Simulation summary

Sc4Pb5Ge3 (Cm) | HSE | computed band gap 0.00 eV
SrLa4Se5(100) (I4/mmm), 8.5 Å thick | r2SCAN+D3(BJ) | computed band gap 0.00 eV
Zr2Ni7(001) (C2/m), 11.9 Å thick | DFT-LDA | computed band gap 0.00 eV
Sc2ZrZn, slab model of the (110) surface, thickness t ≈ 9 Å (ordered-cell indices), Y substitution at the outermost Sc sites | HSE | computed band gap 0.00 eV
InGaN2, (100) film, about 8 Å thick ({11-20} on the underlying hexagonal axes), with Y for the outermost In | HISS | computed band gap 2.55 eV
LaScPtNiZn4 (Amm2) | HSE | computed band gap 0.00 eV
Ba2H2Br3Cl (Pm) | GGA-PBEsol | computed band gap 4.70 eV
ordered Zr0.5Ti0.5O2 (Pmc21) | HSE | computed band gap 4.41 eV [expt.: Zr0.5Ti0.5O2 (alloy, Pbcn): band gap = 3.65 eV (diffuse reflectance at room temperature)]
Zr3GeO8 (P-43m) | r²SCAN | computed band gap 4.52 eV
ordered InP0.5As0.5(100) (Pmn21), 10.6 Å thick | HISS | computed band gap 1.79 eV
Al2Se3 (Cm) | HSE | computed band gap 2.50 eV [expt.: Al2Se3 (α): band gap = 3.1 eV]
Co2Cu4Al (Cm) | HSE | computed band gap 0.00 eV
MoPt2Si2Ge, slab model of the (010) surface, thickness t ≈ 9 Å (ordered-cell indices), V substitution at the outermost Si sites | HSE | computed band gap 0.00 eV
V4AuAsN2(11-20) (P-6m2), 6.0 Å thick | HSE | computed band gap 0.00 eV
ordered Cd0.5Hg0.5S (Cmmm) | HSE | computed band gap 1.03 eV
TiGa (I41/amd), (001) surface, 19.2 Å film | DFT-LDA | computed band gap 0.00 eV